Comparing methods with experiment: Curie-Weiss temperature

eta-W6Fe6C. In the lab it is 28 K (η-carbide type, Curie-Weiss susceptibility fit). Calculations give 1190 K with r²SCAN.

GdCl3 (P63/m). Experiment gives 2.6 K. Calculations give 3.8 K with r²SCAN.

BiNiO3 (P-1). Measurements give -262 K (perovskite). Calculations give -337 K with r²SCAN.

NaGdS2 (R-3m). Measurements give -1.9 K (from the magnetic susceptibility, on a powder). Calculations give -11 K with r²SCAN.

HgCr2S4 (Fd-3m). In the lab it is 140 K (by magnetic susceptibility, on polycrystals and single crystals) and 142 K (spinel). Calculations give 245 K with r²SCAN.

Tl2MnF5·H2O (Cmcm). In the lab it is -470 K (Curie-Weiss fit, high-temperature region, magnetic susceptibility). Calculations give -159 K with r2SCAN+U+rVV10.

monoclinic BiCrO3. In the lab it is -351 K (C2/c, fit 250-400 K, Curie-Weiss fit). Calculations give -96 K with r2SCAN+U.

LiMnPO4 (Pnma). Experiment gives -80 K (orthorhombic) and -65 K (give or take 5, from the magnetic susceptibility, on a single crystal). Calculations give -55 K with r2SCAN+U.

troilite (FeS) (P-62c). In the lab it is -917 K. Calculations give -49 K with r²SCAN.

zinc-blende MnSe (F-43m). In the lab it is -444 K (β, zincblende). Calculations give -708 K with r²SCAN.

KRuO4 (I41/a). Experiment gives -77 K (from the magnetic susceptibility, on a powder). Calculations give -36 K with r²SCAN.

szmikite (MnSO4·H2O). In the lab it is -26 K (powder, magnetic susceptibility). Calculations give -25 K with r2SCAN+U.